Calculated properties

With PBE0, we obtain for SnBa6SiO10 [I-42m] (remark: doubtful: it includes the strain energy of another functional's geometry) an alloy formation enthalpy from the I4/mcm parent compounds Ba3SiO5 and Ba3SnO5 of 19.42 meV per atom. Calculations on a neutral In vacancy in HgAlInS2Se2 [C2] (35-atom cell) with DFT (LDA) yield a net spin magnetic moment per cell of 1 Bohr magnetons and a largest atomic spin magnetic moment of 0.443 Bohr magnetons. With DFT (PBEsol), we obtain for VTa2TiO8 [P2/m] an average bond length from V to its 6 closest atoms of 2.002 Å and an average bond length from Ta to its 6 closest atoms of 2.005 Å. With SevenNet-l3i5 (machine-learned potential), we obtain for the (010) facet of Be3MgO4 [Cm] (t_film = 4.3 Å) a surface energy γ of 0.95 J/m^2. Calculations on the (100) facet of ZrO2 [P4_2/nmc] (t_film = 9.0 Å) with DFT (PBEsol) yield a calculated energy gap of 3.02 eV. Experiment gives bulk ZrO2 (tetragonal, P42/nmc) a band gap of 5.8 eV. With DFT (r2SCAN), we obtain for the (010) surface of PtPdSi2 [Pmc21] (18.0 Å film) an electron work function of 4.81 eV. With PBE+D3(BJ), we obtain for ordered TiSe1.5Te0.5 [P3m1] a lattice constant a of 3.491 Å, a unit-cell edge length c of 12.63 Å, a ρ_calc of 5.737 g/cc, an avg. NN distance r_NN of 2.591 Å and an average bond length from Se to its 3 closest atoms of 2.555 Å. Calculations on Hf4ZrTiN4 [Pm] with PET-MAD-S 1.6 (machine-learned potential) yield a volume of 13.6 Å³ per atom. With DFT (r2SCAN), we obtain for neutral Li in an interstitial position in SiO2 [P1] (24-atom supercell) a calculated largest spacing between adjacent energy levels near the Fermi level of 5.813 eV and a calculated occupied-unoccupied gap of 0.000 eV. When undoped SiO2 (phase not stated) is measured, the band gap is 9.0 eV (indirect). With DFT (LDA), we obtain for orthorhombic PdS2 a density of states N(E) averaged over approximately E_F ± 0.4 eV of 0.190 states/eV per atom. With DFT (PBE), we obtain for the (010) surface of Lu2InAl2As [Amm2] (6.3 Å film) a density of states N(E) averaged over approximately E_F ± 0.2 eV of 0.501 states/eV per atom. With DFT (PBE), we obtain for AuSbTe2 [R3m] a lattice constant a of 4.232 Å, a unit-cell edge length c of 21.50 Å, a ρ_calc of 8.572 g/cc, an avg. NN distance r_NN of 2.910 Å and a min. internuclear distance of 2.818 Å. Calculations on the (010) surface of Sb2SeTe2 [Pm] (14.7 Å film) with hybrid DFT (HSE06) yield a calculated energy gap of 0.73 eV. Measurements on bulk Sb2SeTe2 (alloy, R-3m) find a band gap of 0.24 eV (300 K, infrared transmission). With DFT (r2SCAN), we obtain for the (11-20) surface of B2PSb [P3m1] (3.5 Å film) an electron affinity of 4.35 eV. With DFT (PBE), we obtain for the (100) facet of Al2Ru [I4/mmm] (t_film = 9.5 Å) an avg. NN distance r_NN of 2.570 Å, a film thickness t from the outermost nuclear positions of 7.826 Å and a min. internuclear distance of 2.498 Å. Calculations on an atomically thin sheet of HfSSe [Cm] (1-layer-thick film) with PBE0@PBE yield a calculated energy gap of 2.17 eV.